Simulation summary

Formula & Symmetry & Theory & Volume [Å³ per atom] & experiment \\
\hline
GaO4V & I-4 & r2SCAN & 19.5 & - \\
Cl3NPr2 & Ibam & r²SCAN+rVV10 & 23.7 & - \\
D023 Al3Ti & - & r2SCAN & 15.6 & - \\
Mn2Se4Zn & Fd-3m & r2SCAN & 21.6 & - \\
cubic BaO3Sn & - & r2SCAN & 14.1 & volume = 13.87 Å³/atom (diffraction) \\
BiGe3Te6 & P-1 & r²SCAN+rVV10 & 32.8 & - \\
α-AgO4S & C2/c & r²SCAN+rVV10 & 12.6 & - \\
Ga8Mg4N16SiSn3 & I-4m2 & r²SCANh & 12.1 & - \\
AuGaS2 & P3m1 & r2SCAN & 18.7 & - \\
HfPtZn & Cmcm & r2SCAN & 17.0 & - \\
Au4Ba5Mg4 & I4/m & r2SCAN & 30.8 & - \\
B4Ru & Pmmn & r²SCAN+rVV10 & 8.0 & - \\
BaOSeZn & Cmcm & r2SCAN & 20.9 & - \\
CaLaMgO6Ta & Pc & r2SCAN & 12.3 & - \\
Te3Y & Cmcm & r²SCAN+D4 & 30.2 & - \\
η-Ni3Ti & - & r2SCAN & 11.4 & volume = 11.67 Å³/atom (diffraction) \\
InMoO4 & Cmmm & r2SCAN & 12.0 & - \\
LaGe3 & Cmcm & r²SCAN+rVV10 & 22.9 & - \\
Al2CFe4 & I41/amd & r2SCAN & 11.3 & - \\
Tl2ZnSnSe4 & I-42m & HSE06 & 28.1 & - \\
O15SrV10 & Cmce & r2SCAN & 10.4 & volume = 10.29 Å³/atom (diffraction) \\
1T-Se2Ti & P-3m1 & optB86b-vdW & 21.5 & volume = 21.80 Å³/atom (diffraction) \\
CuPd4 & I4/mmm & r2SCAN & 14.3 & - \\
Ag4Zn3 & I4/mmm & r²SCAN+rVV10 & 15.6 & - \\